* RbNiInCl6 (space group P312), (11-20) surface, 9.5 Å film: SOGGA largest on-site spin moment 1.458 μB
* Hf<sub>2</sub>Nb<sub>7</sub>C<sub>6</sub> (space group P1, triclinic): PET-OMAD-S (machine-learned potential) G<sub>Hill</sub> 94.65 GPa, VRH-averaged elastic modulus E 245.3 GPa, highest Γ-point phonon frequency of the simulation cell 648.8 1/cm, mixing energy relative to Hf<sub>3</sub>C<sub>2</sub> and Nb<sub>3</sub>C<sub>2</sub> in the R-3m structure -17.58 meV/atom, polycrystalline Poisson's ratio ν (Hill average) 0.296, longitudinal wave speed c<sub>L</sub> in a polycrystal 5.976 km/s
* CaPt2Ga2 (space group P4/nmm), (100) surface, 6.1 Å film: DFT-PBEsol γ<sub>surf</sub> 1.19 J/m^2
* Mg<sub>2</sub>Ir<sub>5</sub>CoB<sub>2</sub> (space group P4/mbm, tetragonal), neutral V<sub>Ir</sub> defect (4-fold site), 40-atom cell, from the pure elements: DFT (r2SCAN) formation enthalpy 2.10 eV
* (100)-oriented BaRuIrGe<sub>2</sub> surface (space group I-4m2, tetragonal), 17.1 Å film: hybrid DFT (HSE06) electron work function 3.73 eV
* NbTe<sub>2</sub>, nanosheet: DFT (LDA) density of electronic states g(E) within roughly 0.4 eV on either side of the Fermi level 0.848 states/eV per atom
* Y<sub>8</sub>SiSe<sub>3</sub>S<sub>4</sub> (space group R-3m, rhombohedral): hybrid DFT (HSE06) density of electronic states g(E) within roughly 0.4 eV on either side of the Fermi level 0.309 states/eV per atom
* (110)-oriented Zr<sub>4</sub>CN<sub>3</sub> surface (space group P4/mmm, tetragonal), 4.6 Å film: HSEsol computed energy gap 0.00 eV
* CaGe<sub>2</sub>As<sub>2</sub> (space group R-3m, rhombohedral), nanosheet, 2 layers: HSEsol ionization potential (IP) 3.97 eV
* FrTlCl<sub>3</sub> (space group Fm-3m, cubic): PET-MAD-S 1.6+D3(BJ) (machine-learned potential) volume 33.1 Å3/atom
* ScGaAl<sub>4</sub>N<sub>6</sub> (space group P3m1, trigonal), neutral V<sub>Al</sub> defect (site 3 of 4), 36-atom cell: DFT (r2SCAN) computed largest E<sub>g</sub> near the Fermi energy 1.557 eV, computed highest occupied to lowest unoccupied eigenvalue gap 0.475 eV
* Ti3AsSe3 (space group P63/m), (0001) surface, 8.8 Å film: DFT (r2SCAN) γ<sub>surf</sub> 0.96 J/m^2
* Zn6Hg2S6TeSe (space group Imm2): PET-OMAD-S (machine-learned potential) ΔH<sub>f</sub> -0.58 eV atom⁻¹
* GeSiCSn (space group I2<sub>1</sub>2<sub>1</sub>2<sub>1</sub>, orthorhombic), neutral Ge<sub>Sn</sub> defect, 32-atom cell, from the pure elements: DFT (r2SCAN) formation enthalpy -0.26 eV
* Ba<sub>2</sub>MgO<sub>3</sub> (space group C2/c, monoclinic), As<sub>O</sub> defect (site 1 of 4), 1 in 12: DFT (r2SCAN) substitution energy 5.88 eV
* MnCo<sub>4</sub>Ga<sub>3</sub> (space group R-3m, rhombohedral), neutral V<sub>Co</sub> defect (8-fold site), 32-atom cell, from the pure elements: DFT (r2SCAN) formation enthalpy 0.68 eV
* SrCuAs (space group P63/mmc), (11-20) surface, 8.4 Å film: DFT (LDA) ionization potential (IP) 3.66 eV
* HfZr<sub>4</sub>TiN<sub>6</sub> (space group Pm, monoclinic), B<sub>N</sub> defect (next to 2 Ti and 4 Zr), 1 in 12: DFT-PBEsol substitution energy 2.45 eV
* VP<sub>2</sub>O<sub>7</sub> (space group P2<sub>1</sub>, monoclinic), Nb<sub>V</sub> defect, 1 in 4: AM05 total magnetization of the cell 4 μB, largest on-site spin moment 1.328 μB
* Y<sub>2</sub>VO<sub>5</sub> (space group C2/c, monoclinic), Sb<sub>V</sub> defect, 1 in 4: mTASK total magnetization of the cell 2 μB, largest on-site spin moment 1.063 μB
* NdBi2O4I (space group P4/mmm), Ce substituting for Nd, 1 in 4: MACE-MPA-0 (machine-learned potential) substitution energy -0.61 eV
* (110)-oriented Au<sub>2</sub>AgZn surface (space group P4/mmm, tetragonal), 8.5 Å film: DFT-PBEsol density of electronic states g(E) within roughly 0.2 eV on either side of the Fermi level 0.300 states/eV per atom
* ilmenite-type MgGeO3 (space group R-3): DD-r2SCANH computed largest E<sub>g</sub> near the Fermi energy 7.526 eV, computed highest occupied to lowest unoccupied eigenvalue gap 7.526 eV [experimental value: MgGeO3 (Pbca): optical gap = 5.68 eV (polycrystal, 295 K, diffuse reflectance)]
* InGa<sub>5</sub>Se<sub>5</sub>S (space group Cm, monoclinic): rev-vdW-DF2 ΔH<sub>f</sub> -0.57 eV atom⁻¹